Relaxed structures from a DFT study of Ca on W's site in WS2 (P63/mmc)

They can include metastable forms and reference structures, such as a clean host or a free molecule. Learned potentials proposed many of the starting structures, and made any amorphous part.

A periodic cell (CaS36W17, charge +1, net moment 1 μB), relaxed in HSE06:
54
Lattice="9.5115 0 0 4.7557 8.2372 0 0 0 12.4942" pbc="T T T"
S 1.747 0.81 1.524
S 7.765 0.819 1.525
S 9.502 3.86 1.525
S 7.959 6.422 1.534
S 11.074 6.411 1.546
S 4.755 0.901 1.553
S 6.366 3.648 1.599
S 3.168 3.657 1.595
S 4.759 6.439 1.594
W 3.219 1.787 3.121
W 6.27 1.778 3.128
Ca 9.51 1.83 3.122
W 4.766 4.584 3.12
W 11.081 4.642 3.119
W 7.94 4.673 3.124
W 6.436 7.284 3.114
W 9.51 7.322 3.12
W 12.594 7.286 3.11
S 3.165 3.664 4.645
S 6.365 3.652 4.647
S 4.756 6.442 4.638
S 1.751 0.809 4.715
S 7.761 0.822 4.715
S 4.748 0.899 4.691
S 9.502 3.859 4.716
S 7.955 6.428 4.704
S 11.08 6.416 4.689
S 3.172 1.829 7.824
S 6.34 1.828 7.824
S 9.512 1.829 7.821
S 4.756 4.575 7.823
S 7.927 4.575 7.823
S 11.095 4.574 7.822
S 6.341 7.321 7.824
S 9.51 7.323 7.825
S 12.683 7.323 7.822
W 1.591 0.92 9.368
W 4.761 0.921 9.37
W 7.932 0.921 9.367
W 3.176 3.666 9.368
W 6.347 3.665 9.367
W 9.517 3.666 9.367
W 4.761 6.413 9.368
W 7.931 6.411 9.368
W 11.103 6.411 9.365
S 3.167 1.831 10.914
S 6.343 1.831 10.913
S 9.511 1.831 10.914
S 4.755 4.578 10.912
S 7.925 4.577 10.911
S 11.097 4.578 10.911
S 6.341 7.323 10.912
S 9.511 7.32 10.911
S 12.679 7.322 10.911

A periodic cell (CaS36W17, net moment 2 μB), relaxed in HSE06:
54
Lattice="9.5115 0 0 4.7557 8.2372 0 0 0 12.4942" pbc="T T T"
S 1.753 0.814 1.525
S 7.769 0.825 1.524
S 9.507 3.863 1.526
S 7.952 6.424 1.539
S 11.079 6.421 1.547
S 4.758 0.899 1.55
S 3.155 3.654 1.595
S 6.363 3.652 1.597
S 4.758 6.432 1.596
W 3.224 1.777 3.12
W 6.277 1.778 3.121
Ca 9.51 1.829 3.121
W 4.756 4.576 3.119
W 7.938 4.668 3.121
W 11.076 4.653 3.119
W 6.425 7.285 3.118
W 9.511 7.323 3.119
W 12.603 7.29 3.118
S 3.155 3.654 4.644
S 6.363 3.652 4.644
S 4.758 6.432 4.642
S 1.754 0.812 4.715
S 7.768 0.824 4.716
S 4.757 0.897 4.69
S 9.507 3.864 4.715
S 7.952 6.425 4.7
S 11.081 6.421 4.691
S 3.172 1.83 7.82
S 6.34 1.83 7.82
S 9.512 1.83 7.818
S 4.756 4.576 7.819
S 7.926 4.576 7.82
S 11.097 4.576 7.819
S 6.341 7.322 7.821
S 9.511 7.323 7.821
S 12.682 7.322 7.819
W 1.59 0.92 9.368
W 4.76 0.921 9.369
W 7.931 0.92 9.368
W 3.175 3.665 9.368
W 6.345 3.665 9.368
W 9.516 3.665 9.367
W 4.76 6.411 9.367
W 7.93 6.411 9.368
W 11.102 6.411 9.367
S 3.17 1.831 10.917
S 6.342 1.831 10.916
S 9.511 1.831 10.917
S 4.755 4.577 10.916
S 7.926 4.577 10.914
S 11.097 4.577 10.915
S 6.341 7.322 10.915
S 9.512 7.322 10.915
S 12.681 7.322 10.915

A periodic cell (CaS36W17, charge -1, net moment 1 μB), relaxed in HSE06:
54
Lattice="9.5115 0 0 4.7557 8.2372 0 0 0 12.4942" pbc="T T T"
S 1.757 0.809 1.524
S 7.774 0.831 1.531
S 4.761 0.9 1.545
S 9.507 3.875 1.524
S 7.951 6.426 1.535
S 11.083 6.428 1.549
S 3.142 3.647 1.599
S 6.361 3.655 1.597
S 4.758 6.418 1.591
W 3.229 1.763 3.12
W 6.281 1.784 3.12
Ca 9.516 1.839 3.119
W 4.752 4.569 3.12
W 7.92 4.681 3.121
W 11.075 4.664 3.12
W 6.41 7.268 3.119
W 9.509 7.324 3.12
W 12.625 7.288 3.119
S 3.143 3.647 4.64
S 6.36 3.654 4.643
S 4.759 6.418 4.647
S 1.757 0.808 4.713
S 7.775 0.829 4.708
S 4.761 0.898 4.694
S 9.507 3.873 4.717
S 7.95 6.427 4.704
S 11.084 6.427 4.69
S 3.171 1.831 7.819
S 6.341 1.83 7.819
S 9.512 1.831 7.817
S 4.755 4.576 7.819
S 7.925 4.576 7.82
S 11.097 4.576 7.819
S 6.341 7.322 7.82
S 9.512 7.323 7.82
S 12.682 7.323 7.819
W 1.59 0.92 9.368
W 4.76 0.921 9.368
W 7.931 0.92 9.368
W 3.175 3.665 9.368
W 6.345 3.665 9.368
W 9.516 3.665 9.367
W 4.76 6.41 9.367
W 7.93 6.41 9.368
W 11.102 6.41 9.367
S 3.17 1.83 10.917
S 6.341 1.83 10.917
S 9.512 1.831 10.918
S 4.755 4.576 10.917
S 7.926 4.576 10.915
S 11.097 4.577 10.916
S 6.34 7.321 10.916
S 9.513 7.322 10.916
S 12.682 7.322 10.916

A periodic cell (CaS36W17, charge -2), relaxed in HSE06:
54
Lattice="9.5115 0 0 4.7557 8.2372 0 0 0 12.4942" pbc="T T T"
S 1.741 0.822 1.527
S 7.763 0.822 1.523
S 9.508 3.845 1.531
S 4.75 0.91 1.559
S 3.17 3.664 1.586
S 6.36 3.66 1.588
S 4.761 6.431 1.59
S 7.951 6.421 1.55
S 11.082 6.409 1.555
W 3.207 1.805 3.118
W 6.285 1.803 3.119
Ca 9.499 1.819 3.118
W 4.761 4.582 3.118
W 7.936 4.65 3.119
W 11.09 4.626 3.119
W 6.411 7.29 3.117
W 9.508 7.319 3.119
W 12.623 7.285 3.118
S 6.359 3.66 4.648
S 4.762 6.43 4.646
S 1.742 0.82 4.707
S 7.765 0.821 4.713
S 4.75 0.909 4.679
S 3.171 3.663 4.651
S 9.508 3.842 4.707
S 7.95 6.421 4.687
S 11.084 6.408 4.682
S 3.171 1.831 7.817
S 6.341 1.83 7.817
S 9.512 1.831 7.817
S 4.756 4.577 7.818
S 7.927 4.577 7.817
S 11.096 4.577 7.816
S 6.342 7.323 7.818
S 9.512 7.324 7.818
S 12.681 7.323 7.816
W 1.591 0.919 9.37
W 4.76 0.921 9.369
W 7.93 0.919 9.369
W 3.174 3.665 9.369
W 6.346 3.665 9.37
W 9.516 3.666 9.369
W 4.76 6.412 9.368
W 7.93 6.41 9.369
W 11.102 6.41 9.369
S 3.17 1.83 10.922
S 6.341 1.829 10.922
S 9.512 1.831 10.921
S 4.756 4.577 10.92
S 7.927 4.577 10.92
S 11.097 4.577 10.921
S 6.341 7.323 10.921
S 9.513 7.323 10.92
S 12.682 7.323 10.921

A periodic cell (CaS36W17, charge -3, net moment 1 μB), relaxed in HSE06 with forces of up to 0.12 eV/Å left:
54
Lattice="9.5115 0 0 4.7557 8.2372 0 0 0 12.4942" pbc="T T T"
S 1.74 0.832 1.522
S 7.792 0.832 1.516
S 4.767 0.907 1.548
S 9.522 3.827 1.524
S 11.097 6.413 1.55
S 3.177 3.659 1.59
S 6.369 3.659 1.59
S 4.773 6.423 1.593
S 7.957 6.418 1.557
W 3.229 1.798 3.121
W 6.292 1.801 3.12
Ca 9.511 1.819 3.134
W 4.77 4.578 3.121
W 7.946 4.639 3.12
W 11.101 4.631 3.121
W 6.412 7.293 3.122
W 9.522 7.32 3.119
W 12.637 7.282 3.122
S 6.368 3.659 4.648
S 1.751 0.826 4.73
S 7.783 0.824 4.734
S 4.768 0.904 4.691
S 3.178 3.66 4.651
S 9.523 3.836 4.726
S 4.773 6.422 4.65
S 7.958 6.418 4.682
S 11.097 6.412 4.689
S 3.172 1.831 7.813
S 6.342 1.83 7.812
S 9.512 1.832 7.812
S 4.757 4.579 7.811
S 7.926 4.577 7.814
S 11.097 4.577 7.812
S 6.34 7.323 7.814
S 9.512 7.324 7.813
S 12.681 7.326 7.81
W 1.59 0.92 9.366
W 4.76 0.921 9.367
W 7.931 0.92 9.366
W 3.176 3.666 9.367
W 6.344 3.663 9.366
W 9.516 3.666 9.367
W 4.758 6.411 9.367
W 7.929 6.411 9.367
W 11.102 6.411 9.366
S 3.17 1.83 10.922
S 6.343 1.829 10.923
S 9.512 1.831 10.921
S 4.758 4.577 10.922
S 7.926 4.576 10.918
S 11.097 4.578 10.92
S 6.34 7.324 10.92
S 9.513 7.323 10.92
S 12.682 7.325 10.921

A periodic cell (CaS36W17, charge -4), relaxed in HSE06:
54
Lattice="9.5115 0 0 4.7557 8.2372 0 0 0 12.4942" pbc="T T T"
S 1.73 0.837 1.506
S 7.785 0.837 1.494
S 4.762 0.907 1.54
S 9.515 3.829 1.504
S 11.09 6.423 1.547
S 3.163 3.659 1.59
S 6.349 3.663 1.585
S 4.761 6.419 1.592
S 7.939 6.418 1.568
W 3.228 1.795 3.12
W 6.278 1.807 3.116
Ca 9.5 1.821 3.119
W 4.755 4.577 3.119
W 7.927 4.625 3.116
W 11.091 4.641 3.117
W 6.383 7.297 3.122
W 9.516 7.327 3.119
W 12.631 7.281 3.122
S 3.163 3.659 4.647
S 6.352 3.663 4.646
S 1.732 0.837 4.736
S 7.786 0.835 4.744
S 4.764 0.906 4.696
S 9.515 3.828 4.731
S 4.759 6.416 4.652
S 7.94 6.415 4.67
S 11.089 6.419 4.691
S 3.173 1.829 7.815
S 6.342 1.828 7.813
S 9.513 1.833 7.811
S 4.759 4.579 7.81
S 7.924 4.575 7.818
S 11.098 4.577 7.815
S 6.337 7.322 7.817
S 9.512 7.324 7.815
S 12.682 7.328 7.811
W 1.588 0.921 9.367
W 4.763 0.917 9.37
W 7.932 0.921 9.368
W 3.179 3.667 9.368
W 6.341 3.658 9.367
W 9.516 3.663 9.369
W 4.755 6.41 9.369
W 7.929 6.412 9.369
W 11.101 6.414 9.367
S 3.172 1.831 10.923
S 6.345 1.827 10.928
S 9.514 1.831 10.925
S 4.76 4.577 10.927
S 7.923 4.574 10.918
S 11.097 4.579 10.92
S 6.337 7.323 10.92
S 9.514 7.322 10.923
S 12.682 7.325 10.923

A periodic cell (CaS36W17, charge -2, net moment 2 μB), relaxed in HSE06 with forces of up to 0.11 eV/Å left:
54
Lattice="9.5115 0 0 4.7557 8.2372 0 0 0 12.4942" pbc="T T T"
S 1.752 0.821 1.51
S 7.79 0.84 1.517
S 4.772 0.896 1.535
S 9.512 3.86 1.511
S 7.944 6.422 1.546
S 11.087 6.437 1.539
S 3.133 3.641 1.603
S 6.35 3.661 1.592
S 4.758 6.413 1.591
W 3.241 1.757 3.12
W 6.284 1.796 3.119
Ca 9.522 1.837 3.119
W 4.742 4.567 3.119
W 7.915 4.653 3.12
W 11.068 4.675 3.119
W 6.394 7.274 3.119
W 9.516 7.327 3.12
W 12.632 7.289 3.12
S 3.133 3.642 4.635
S 6.351 3.66 4.646
S 4.758 6.413 4.649
S 1.752 0.82 4.728
S 7.791 0.838 4.721
S 4.773 0.895 4.705
S 9.512 3.859 4.729
S 7.944 6.421 4.693
S 11.088 6.435 4.7
S 3.171 1.83 7.816
S 6.341 1.83 7.817
S 9.512 1.831 7.815
S 4.755 4.577 7.816
S 7.926 4.576 7.817
S 11.096 4.576 7.816
S 6.34 7.323 7.818
S 9.511 7.324 7.818
S 12.682 7.324 7.815
W 1.59 0.919 9.368
W 4.76 0.921 9.369
W 7.931 0.92 9.368
W 3.175 3.665 9.368
W 6.344 3.664 9.368
W 9.516 3.666 9.368
W 4.759 6.41 9.368
W 7.929 6.41 9.368
W 11.102 6.41 9.367
S 3.17 1.83 10.921
S 6.343 1.829 10.921
S 9.512 1.831 10.92
S 4.756 4.576 10.92
S 7.926 4.575 10.918
S 11.097 4.577 10.919
S 6.34 7.322 10.919
S 9.512 7.321 10.918
S 12.682 7.323 10.919

A periodic cell (CaS36W17, charge -1, net moment 3 μB), relaxed in HSE06 with forces of up to 0.16 eV/Å left:
54
Lattice="9.5115 0 0 4.7557 8.2372 0 0 0 12.4942" pbc="T T T"
S 1.741 0.824 1.51
S 7.782 0.834 1.51
S 4.762 0.897 1.544
S 9.509 3.848 1.51
S 7.946 6.421 1.547
S 11.082 6.426 1.544
S 3.155 3.654 1.595
S 6.356 3.657 1.593
S 4.758 6.424 1.593
W 3.226 1.781 3.12
W 6.282 1.79 3.12
Ca 9.511 1.831 3.119
W 4.752 4.574 3.119
W 7.933 4.648 3.12
W 11.081 4.649 3.119
W 6.405 7.291 3.119
W 9.515 7.325 3.12
W 12.617 7.291 3.119
S 3.155 3.654 4.644
S 6.356 3.657 4.646
S 4.758 6.423 4.646
S 1.742 0.823 4.729
S 7.783 0.833 4.729
S 4.763 0.896 4.696
S 9.509 3.847 4.729
S 7.947 6.421 4.692
S 11.083 6.425 4.694
S 3.171 1.83 7.819
S 6.341 1.83 7.819
S 9.512 1.831 7.817
S 4.756 4.576 7.817
S 7.926 4.576 7.818
S 11.097 4.576 7.817
S 6.34 7.322 7.819
S 9.511 7.322 7.82
S 12.683 7.324 7.817
W 1.59 0.92 9.368
W 4.76 0.921 9.369
W 7.931 0.92 9.368
W 3.175 3.665 9.368
W 6.345 3.665 9.367
W 9.516 3.665 9.367
W 4.76 6.411 9.368
W 7.929 6.41 9.368
W 11.102 6.41 9.367
S 3.17 1.831 10.918
S 6.343 1.831 10.918
S 9.512 1.831 10.918
S 4.756 4.577 10.918
S 7.926 4.576 10.916
S 11.097 4.577 10.916
S 6.34 7.322 10.917
S 9.511 7.321 10.915
S 12.682 7.323 10.917

A periodic cell (CaS36W17, charge +1, net moment 1 μB), relaxed in DD-RSH-CAM:
54
Lattice="9.5115 0 0 4.7557 8.2372 0 0 0 12.4942" pbc="T T T"
S 1.747 0.809 1.52
S 7.766 0.819 1.52
S 9.502 3.86 1.521
S 7.958 6.422 1.534
S 11.076 6.411 1.545
S 4.755 0.903 1.553
S 6.365 3.648 1.594
S 3.171 3.658 1.592
S 4.759 6.438 1.588
W 3.216 1.789 3.121
W 6.274 1.781 3.129
Ca 9.51 1.829 3.122
W 4.767 4.585 3.12
W 11.081 4.639 3.119
W 7.939 4.67 3.124
W 6.432 7.284 3.114
W 9.511 7.322 3.12
W 12.599 7.288 3.109
S 3.167 3.665 4.648
S 4.756 6.441 4.644
S 1.751 0.809 4.72
S 7.762 0.822 4.72
S 4.749 0.901 4.691
S 6.364 3.654 4.652
S 9.502 3.859 4.72
S 7.954 6.428 4.706
S 11.082 6.417 4.69
S 3.172 1.829 7.822
S 6.339 1.828 7.822
S 9.511 1.829 7.819
S 4.756 4.574 7.821
S 7.927 4.575 7.82
S 11.095 4.573 7.819
S 6.341 7.32 7.821
S 9.509 7.323 7.822
S 12.683 7.322 7.82
W 1.59 0.92 9.368
W 4.761 0.921 9.371
W 7.932 0.921 9.367
W 3.176 3.666 9.367
W 6.347 3.665 9.367
W 9.516 3.666 9.367
W 4.761 6.413 9.368
W 7.93 6.411 9.367
W 11.102 6.411 9.365
S 3.167 1.83 10.916
S 6.343 1.831 10.916
S 9.51 1.831 10.916
S 4.754 4.577 10.914
S 7.924 4.577 10.914
S 11.096 4.578 10.913
S 6.341 7.323 10.915
S 9.511 7.319 10.913
S 12.679 7.322 10.913

A periodic cell (CaS36W17, net moment 2 μB), relaxed in DD-RSH-CAM:
54
Lattice="9.5115 0 0 4.7557 8.2372 0 0 0 12.4942" pbc="T T T"
S 1.753 0.813 1.521
S 7.77 0.825 1.52
S 4.758 0.9 1.55
S 9.506 3.864 1.522
S 7.952 6.424 1.538
S 11.08 6.421 1.546
S 3.157 3.655 1.591
S 6.362 3.653 1.592
S 4.758 6.431 1.591
W 3.222 1.778 3.12
W 6.28 1.781 3.122
Ca 9.51 1.829 3.122
W 4.756 4.576 3.119
W 7.936 4.666 3.121
W 11.077 4.65 3.119
W 6.422 7.285 3.118
W 9.512 7.323 3.119
W 12.607 7.291 3.117
S 3.156 3.655 4.648
S 6.362 3.654 4.648
S 4.758 6.431 4.646
S 1.754 0.812 4.719
S 7.769 0.824 4.72
S 4.758 0.899 4.691
S 9.507 3.865 4.718
S 7.952 6.425 4.701
S 11.082 6.421 4.692
S 3.171 1.829 7.818
S 6.34 1.829 7.818
S 9.512 1.83 7.816
S 4.755 4.575 7.817
S 7.925 4.575 7.818
S 11.097 4.575 7.816
S 6.341 7.321 7.819
S 9.511 7.323 7.818
S 12.682 7.322 7.817
W 1.59 0.92 9.368
W 4.76 0.92 9.369
W 7.931 0.92 9.368
W 3.175 3.665 9.368
W 6.345 3.665 9.368
W 9.516 3.665 9.367
W 4.76 6.411 9.367
W 7.93 6.411 9.368
W 11.102 6.411 9.367
S 3.169 1.831 10.919
S 6.341 1.831 10.918
S 9.511 1.831 10.919
S 4.755 4.576 10.918
S 7.926 4.576 10.916
S 11.096 4.577 10.917
S 6.34 7.322 10.918
S 9.512 7.321 10.917
S 12.681 7.322 10.917

A periodic cell (CaS36W17, charge -1, net moment 1 μB), relaxed in DD-RSH-CAM:
54
Lattice="9.5115 0 0 4.7557 8.2372 0 0 0 12.4942" pbc="T T T"
S 1.76 0.807 1.521
S 7.775 0.831 1.528
S 4.763 0.901 1.546
S 9.506 3.875 1.522
S 7.951 6.425 1.532
S 11.085 6.428 1.548
S 3.142 3.647 1.596
S 6.358 3.657 1.592
S 4.759 6.42 1.588
W 3.228 1.764 3.12
W 6.285 1.79 3.12
Ca 9.517 1.836 3.119
W 4.75 4.57 3.12
W 7.916 4.677 3.121
W 11.072 4.663 3.12
W 6.412 7.265 3.118
W 9.509 7.323 3.12
W 12.627 7.29 3.119
S 3.142 3.646 4.643
S 6.358 3.656 4.648
S 1.76 0.807 4.716
S 7.776 0.83 4.711
S 4.764 0.9 4.694
S 9.507 3.874 4.718
S 4.76 6.42 4.65
S 7.951 6.425 4.707
S 11.086 6.427 4.691
S 3.171 1.83 7.817
S 6.34 1.83 7.817
S 9.511 1.83 7.815
S 4.754 4.576 7.816
S 7.925 4.576 7.817
S 11.097 4.576 7.816
S 6.34 7.322 7.818
S 9.512 7.323 7.817
S 12.681 7.322 7.816
W 1.59 0.919 9.368
W 4.76 0.921 9.368
W 7.931 0.92 9.368
W 3.174 3.665 9.368
W 6.344 3.665 9.368
W 9.516 3.665 9.367
W 4.759 6.41 9.367
W 7.93 6.41 9.368
W 11.102 6.41 9.367
S 3.17 1.83 10.92
S 6.341 1.83 10.92
S 9.511 1.831 10.921
S 4.754 4.575 10.92
S 7.925 4.576 10.917
S 11.097 4.576 10.918
S 6.34 7.321 10.918
S 9.512 7.322 10.918
S 12.682 7.322 10.919

A periodic cell (CaS36W17, charge -2), relaxed in DD-RSH-CAM:
54
Lattice="9.5115 0 0 4.7557 8.2372 0 0 0 12.4942" pbc="T T T"
S 1.742 0.822 1.529
S 7.764 0.823 1.525
S 9.508 3.846 1.533
S 4.751 0.911 1.56
S 3.17 3.665 1.588
S 6.361 3.661 1.59
S 4.761 6.431 1.591
S 7.952 6.421 1.552
S 11.083 6.409 1.556
W 3.208 1.805 3.118
W 6.285 1.803 3.119
Ca 9.499 1.819 3.118
W 4.762 4.582 3.118
W 11.09 4.626 3.119
W 7.936 4.65 3.119
W 6.412 7.29 3.117
W 9.508 7.319 3.119
W 12.624 7.285 3.118
S 3.171 3.664 4.649
S 6.36 3.66 4.647
S 4.763 6.431 4.645
S 1.742 0.82 4.705
S 7.766 0.821 4.711
S 4.751 0.909 4.678
S 9.509 3.843 4.706
S 7.951 6.422 4.685
S 11.085 6.409 4.681
S 3.171 1.831 7.819
S 6.341 1.83 7.818
S 9.512 1.831 7.819
S 4.756 4.577 7.819
S 7.927 4.576 7.819
S 11.096 4.576 7.817
S 6.341 7.323 7.82
S 9.512 7.323 7.819
S 12.681 7.323 7.818
W 1.59 0.919 9.37
W 4.759 0.921 9.369
W 7.93 0.919 9.369
W 3.174 3.665 9.369
W 6.345 3.664 9.37
W 9.516 3.666 9.369
W 4.76 6.412 9.368
W 7.93 6.41 9.369
W 11.102 6.41 9.369
S 3.17 1.83 10.921
S 6.341 1.829 10.92
S 9.511 1.831 10.919
S 4.756 4.576 10.918
S 7.927 4.576 10.918
S 11.097 4.576 10.919
S 6.341 7.322 10.919
S 9.513 7.322 10.918
S 12.681 7.323 10.919

A periodic cell (CaS36W17, charge -3, net moment 1 μB), relaxed in DD-RSH-CAM with forces of up to 0.12 eV/Å left:
54
Lattice="9.5115 0 0 4.7557 8.2372 0 0 0 12.4942" pbc="T T T"
S 1.74 0.832 1.523
S 7.792 0.833 1.517
S 9.523 3.828 1.525
S 4.767 0.907 1.55
S 3.178 3.66 1.592
S 6.369 3.66 1.591
S 4.773 6.424 1.595
S 7.957 6.418 1.558
S 11.098 6.414 1.551
W 3.229 1.798 3.121
W 6.293 1.801 3.12
Ca 9.511 1.819 3.134
W 4.77 4.578 3.121
W 7.946 4.639 3.12
W 11.101 4.632 3.121
W 6.413 7.293 3.122
W 9.523 7.321 3.119
W 12.637 7.282 3.122
S 3.178 3.66 4.649
S 6.369 3.659 4.647
S 4.773 6.422 4.649
S 1.752 0.826 4.728
S 7.784 0.825 4.732
S 4.769 0.904 4.689
S 9.523 3.836 4.724
S 7.958 6.418 4.681
S 11.098 6.413 4.688
S 3.171 1.831 7.814
S 6.341 1.829 7.813
S 9.512 1.832 7.813
S 4.756 4.578 7.813
S 7.926 4.576 7.815
S 11.096 4.577 7.813
S 6.34 7.323 7.816
S 9.512 7.324 7.815
S 12.681 7.325 7.812
W 1.59 0.92 9.366
W 4.76 0.921 9.367
W 7.93 0.92 9.366
W 3.175 3.665 9.367
W 6.344 3.663 9.366
W 9.516 3.666 9.367
W 4.757 6.411 9.367
W 7.929 6.411 9.367
W 11.102 6.411 9.366
S 3.17 1.83 10.921
S 6.343 1.828 10.921
S 9.512 1.831 10.919
S 4.757 4.577 10.92
S 7.925 4.576 10.917
S 11.097 4.577 10.918
S 6.34 7.324 10.918
S 9.513 7.322 10.919
S 12.681 7.324 10.919

A periodic cell (CaS36W17, charge -4), relaxed in DD-RSH-CAM:
54
Lattice="9.5115 0 0 4.7557 8.2372 0 0 0 12.4942" pbc="T T T"
S 1.731 0.837 1.504
S 7.785 0.837 1.492
S 4.762 0.907 1.538
S 9.515 3.83 1.503
S 11.09 6.423 1.545
S 3.163 3.659 1.589
S 6.35 3.662 1.584
S 4.761 6.421 1.591
S 7.939 6.418 1.565
W 3.228 1.793 3.12
W 6.278 1.805 3.116
Ca 9.5 1.821 3.119
W 4.755 4.577 3.119
W 7.929 4.626 3.116
W 11.09 4.642 3.117
W 6.386 7.297 3.123
W 9.516 7.327 3.119
W 12.629 7.282 3.122
S 3.162 3.659 4.649
S 6.353 3.663 4.648
S 1.733 0.836 4.738
S 7.786 0.835 4.747
S 4.765 0.906 4.699
S 9.515 3.829 4.733
S 4.759 6.417 4.654
S 7.941 6.415 4.673
S 11.09 6.42 4.694
S 3.173 1.829 7.813
S 6.341 1.827 7.809
S 9.512 1.833 7.808
S 4.759 4.579 7.806
S 7.924 4.574 7.815
S 11.097 4.577 7.812
S 6.336 7.321 7.815
S 9.512 7.323 7.811
S 12.681 7.328 7.807
W 1.588 0.921 9.367
W 4.763 0.916 9.37
W 7.932 0.921 9.368
W 3.18 3.667 9.368
W 6.34 3.657 9.367
W 9.516 3.663 9.37
W 4.753 6.41 9.369
W 7.929 6.412 9.369
W 11.101 6.415 9.367
S 3.172 1.831 10.925
S 6.345 1.826 10.93
S 9.514 1.83 10.928
S 4.761 4.577 10.93
S 7.922 4.573 10.92
S 11.097 4.579 10.922
S 6.336 7.322 10.922
S 9.513 7.322 10.926
S 12.682 7.325 10.925

A periodic cell (CaS36W17, charge -2, net moment 2 μB), relaxed in DD-RSH-CAM with forces of up to 0.11 eV/Å left:
54
Lattice="9.5115 0 0 4.7557 8.2372 0 0 0 12.4942" pbc="T T T"
S 1.752 0.821 1.512
S 7.79 0.84 1.519
S 4.772 0.897 1.536
S 9.512 3.861 1.512
S 7.944 6.422 1.548
S 11.087 6.437 1.541
S 3.133 3.641 1.605
S 6.351 3.661 1.594
S 4.758 6.413 1.592
W 3.241 1.757 3.12
W 6.285 1.796 3.119
Ca 9.522 1.837 3.119
W 4.742 4.567 3.119
W 7.915 4.653 3.12
W 11.069 4.675 3.119
W 6.394 7.274 3.119
W 9.516 7.328 3.12
W 12.632 7.289 3.12
S 3.133 3.642 4.634
S 6.351 3.661 4.644
S 4.759 6.413 4.648
S 1.752 0.821 4.726
S 7.792 0.838 4.72
S 4.773 0.895 4.703
S 9.512 3.859 4.727
S 7.944 6.422 4.691
S 11.088 6.435 4.699
S 3.171 1.83 7.818
S 6.341 1.83 7.818
S 9.511 1.831 7.817
S 4.755 4.576 7.817
S 7.925 4.575 7.818
S 11.096 4.576 7.817
S 6.34 7.322 7.819
S 9.511 7.323 7.82
S 12.682 7.324 7.817
W 1.589 0.919 9.368
W 4.76 0.921 9.369
W 7.931 0.92 9.368
W 3.174 3.664 9.368
W 6.344 3.664 9.368
W 9.516 3.665 9.368
W 4.758 6.41 9.368
W 7.929 6.41 9.368
W 11.102 6.41 9.367
S 3.17 1.829 10.919
S 6.343 1.829 10.919
S 9.512 1.831 10.919
S 4.755 4.575 10.918
S 7.925 4.575 10.916
S 11.097 4.576 10.917
S 6.34 7.322 10.918
S 9.512 7.321 10.916
S 12.682 7.323 10.917

A periodic cell (CaS36W17, charge -1, net moment 3 μB), relaxed in DD-RSH-CAM:
54
Lattice="9.5115 0 0 4.7557 8.2372 0 0 0 12.4942" pbc="T T T"
S 1.744 0.824 1.505
S 7.781 0.833 1.506
S 4.762 0.898 1.544
S 9.511 3.851 1.505
S 7.946 6.422 1.548
S 11.083 6.426 1.544
S 3.154 3.654 1.593
S 6.357 3.656 1.592
S 4.758 6.426 1.593
W 3.227 1.778 3.12
W 6.28 1.785 3.12
Ca 9.512 1.831 3.12
W 4.752 4.574 3.12
W 7.936 4.65 3.12
W 11.079 4.652 3.119
W 6.408 7.294 3.12
W 9.514 7.325 3.12
W 12.612 7.292 3.12
S 3.154 3.653 4.646
S 6.358 3.656 4.647
S 4.758 6.425 4.647
S 1.745 0.823 4.735
S 7.782 0.832 4.733
S 4.763 0.897 4.696
S 9.511 3.85 4.734
S 7.946 6.421 4.692
S 11.084 6.425 4.695
S 3.171 1.83 7.817
S 6.34 1.83 7.817
S 9.511 1.83 7.814
S 4.755 4.576 7.815
S 7.925 4.576 7.817
S 11.097 4.576 7.816
S 6.34 7.322 7.818
S 9.51 7.322 7.818
S 12.682 7.322 7.816
W 1.589 0.92 9.368
W 4.76 0.92 9.368
W 7.931 0.92 9.367
W 3.175 3.665 9.367
W 6.344 3.665 9.367
W 9.516 3.665 9.367
W 4.76 6.41 9.368
W 7.929 6.41 9.368
W 11.102 6.411 9.367
S 3.17 1.831 10.919
S 6.342 1.831 10.919
S 9.511 1.831 10.921
S 4.755 4.576 10.92
S 7.925 4.575 10.917
S 11.097 4.577 10.918
S 6.34 7.321 10.918
S 9.511 7.321 10.917
S 12.682 7.322 10.918
